According to MACE-MPA-0 (machine-learned potential), Al4CuMgO8 (space group F-43m, #216) (uniaxially strained by -2% along [001]) has a strain energy E<sub>s</sub> of 1.770 meV per atom and a uniaxial stress σ (positive in tension) of -2.832 GPa. According to mBJ, Fe2Se3O9 (space group P63/m) (+3% uniaxial strain along [0001]) (remark: not the ground state) has a magnetic moment of 0.71 μB per atom. At the r2SCAN level, Cl<sub>6</sub>GaLiPt (space group P-31c, #163) shows a V/N of 20.1 A^3/atom. According to HSE06@PBE, W4SSe7 (space group P3m1) (+2.4% uniaxial strain along [1-100]) has a calculated smallest valence-to-conduction band gap at the same k-point of 1.432 eV. At the HSE06@PBE level, AgLiNb<sub>2</sub>O<sub>6</sub> (space group R32, #155) (+1% uniaxial strain along [0001]) shows a calculated energy gap of 3.33 eV. At the MACE-MPA-0 (machine-learned potential) level, ZrCo7Si8 (space group Pmmm) (remark: doubtful: it relaxed to a cell whose proportions differ from the given one's by over 8%) shows a V/N of 11.7 A^3/atom. At the PBEsol level, SeSn<sub>4</sub>Te<sub>3</sub> (space group R3m, #160) shows a V/N of 30.4 A^3/atom. According to PBEsol, Ba<sub>2</sub>InSe<sub>5</sub>Y (space group Cmc2<sub>1</sub>, #36) has a V/N of 28.9 A^3/atom. When Ba2InSe5Y (Cmc21) is measured, the volume is 29.37 Å³/atom (153 K, diffraction). At the GFN1-xTB (tight binding) level, CuAu-ordered GaInP<sub>2</sub> shows a c<sub>44</sub> of 42.25 GPa, a polycrystalline Poisson's ratio ν (Hill average) of 0.305, a H<sub>V</sub> (empirical estimate) of 4.873 GPa, a longitudinal sound velocity v<sub>l</sub> (polycrystalline) of 5.206 km/s, a polycrystalline transverse sound velocity of 2.755 km/s and a θ<sub>D</sub>^el of 317.6 K. At the LDA level, La3Ti2N3O4 (space group I-4m2) shows a calculated smallest valence-to-conduction band gap at the same k-point of 0.907 eV. According to PBEsol, beta-Nb2N (space group P-31m) (+1.2% biaxial strain in the (0001) plane) has a unit cell dimension a of 5.326 Å, a lattice parameter c of 4.899 Å, a mass density of 8.271 g/cc, an average nearest-neighbor distance of 2.156 Å, a shortest bond length from N to its first coordination sphere of 2.155 Å and a maximum first-shell bond length around nitrogen of 2.159 Å. Measurements on unstrained Nb2N (P-31m) find a = 5.267, c = 4.987 Å. Measurements on unstrained Nb2N (phase not stated) find a density of 8.31 g/cm³ (X-ray). At the PBE level, Mn<sub>2</sub>Ni<sub>3</sub>Pd<sub>3</sub> (space group P-4m2, #115) shows a magnetic moment of 1.25 μB per atom. At the PBE+D3(BJ) level, AlCu<sub>2</sub>InS<sub>4</sub> (space group I-4, #82) (+2% biaxial strain in the (001) plane) shows a strain energy E<sub>s</sub> of 3.352 meV per atom and a mean in-plane stress (negative in compression) of 1.389 GPa. According to PBEsol, InNTi<sub>2</sub> MAX phase (+3% uniaxial strain along [0001], other dimensions held) has a calculated energy gap of 0.00 eV. As measured, unstrained InNTi2 (Cr2AlC type, P63/mmc) has a band gap of 0 eV (a metal, no gap). According to PBE, luzonite AlAs<sub>4</sub>Ga<sub>3</sub> has an electron band mass of 0.03 m_0. At the HSEsol level, La3YO6 (space group P3m1) (+0.5% biaxial strain in the (0001) plane) shows a calculated energy gap of 5.36 eV.